Calculated properties

Formula, Symmetry, Case, Functional, Calculated band gap [eV], expt.
B1 CsCl, -, -, WC, 5.01, CsCl (Pm-3m): band gap = 8.3 eV
(100) orthorhombic BiPdCa surface, Pnma, 7.4 Å film, r2SCAN, 0.00, -